Compound	Space group	System	measured	Functional	Remark	Volume [Å³/atom]
Ti3SrBa2O9	Cmmm	under biaxial strain of +2% in the (001) plane	-	DFT (r2SCAN)	-	12.9
Al2S3	Cc	under biaxial strain of -3% in the (001) plane	-	MACE-MPA-0+D3(BJ) (machine-learned potential)	-	20.3
PNbS4	I-4	-	-	DFT (PBE)	-	27.5
Cu2InGaO4	P-3m1	+1.2% biaxial strain in the (0001) plane	-	MACE-MPA-0 (machine-learned potential)	-	13.2
Fe2BiTiO6	R3	-	-	PET-OMat-S (machine-learned potential)	not the ground state	12.2
Cu	-	-	volume = 11.50 Å³/atom (diffraction)	DFT (PBE)	-	11.9
BiSb3SeTe5	Imm2	under biaxial strain of +0.75% in the (001) plane	-	DFT (PBEsol)	-	30.4
MnLi2N2	P-3m1	-	-	DFT (PBEsol)	-	8.2
Al2CoLa	Cmmm	-	-	DFT (PBEsol)	-	19.8
AlN	P63/mmc	started as NiAs type	AlN (P63mc): volume = 10.43 Å³/atom (diffraction)	SCAN	-	8.4
Ti2WNiSi4	Pm	-	-	DFT (PBEsol)	-	13.7
ZnPbSSe	P6_3mc	-	-	rev-vdW-DF2	-	25.6
MoZrN2	P-6m2	uniaxial [1-100] strain of -1%	-	DFT (PBE)	-	11.0
Al2YLaO6	I-42m	uniaxial [001] strain of +1%	-	DFT (PBEsol)	-	10.5
TiY2N2O2	P-6m2	pressurized to 2.5 GPa	-	MACE-MPA-0 (machine-learned potential)	-	13.4
Al2Ge2Se2S3	P3m1	-	-	rev-vdW-DF2	-	20.2
ScGe2GaTe5	P3m1	-	-	rVV10	-	29.5
wolframite WNiO4	-	under biaxial strain of +1.5% in the (001) plane	unstrained WNiO4 (P2/c): volume = 10.65 Å³/atom (diffraction)	PET-OMat-S (machine-learned potential)	-	11.4
CoCuNb2	P4/mmm	-	-	MACE-MPA-0 (machine-learned potential)	-	14.8
Cs2IBr	R-3m	-	-	PET-MAD-S 1.6+D3(BJ) (machine-learned potential)	-	51.9
A15 RhNb3	-	under biaxial strain of +1.6% in the (001) plane	unstrained RhNb3 (Pm-3n): volume = 16.73 Å³/atom (diffraction)	PET-OMAD-S (machine-learned potential)	-	17.0
AlGaP2	P3m1	pressurized to 2 GPa	-	PET-OMAD-S (machine-learned potential)	-	19.8
Sn4Ge3C	P-43m	pressurized to 4.5 GPa	-	DFT (PBE)	-	24.4
TiHfLaKO6	F-43m	-	-	MACE-MPA-0 (machine-learned potential)	-	13.0
Sn2SiGe3	Imm2	under biaxial strain of -0.5% in the (001) plane	-	DFT (LDA)	-	24.8
HfGeSi2O8	I-4m2	-	-	DFT (PBE)	-	10.4
Au4Cl3Br	P4/mmm	-	-	DFT (PBEsol)	-	19.1
AlGa5In2P8	P3m1	uniaxial [1-100] strain of +2%	-	DFT (PBEsol)	-	21.6
MgSiO3	R3c	-0.8% uniaxial strain along [1-100]	unstrained MgSiO3 (Pbca): volume = 10.41 Å³/atom (diffraction)	revPBE	-	8.7
Ni4YB	P6/mmm	under biaxial strain of +2.4% in the (10-10) plane	-	DFT (LDA)	-	11.9
C15 V2Zr	Fd-3m	under biaxial strain of -3.6% in the (001) plane	unstrained V2Zr (Fd-3m): volume = 17.01 Å³/atom (diffraction)	DFT (r2SCAN)	-	16.3
CoCrCl4	Cmmm	pressurized to 2 GPa	-	DFT (PBEsol)	-	17.9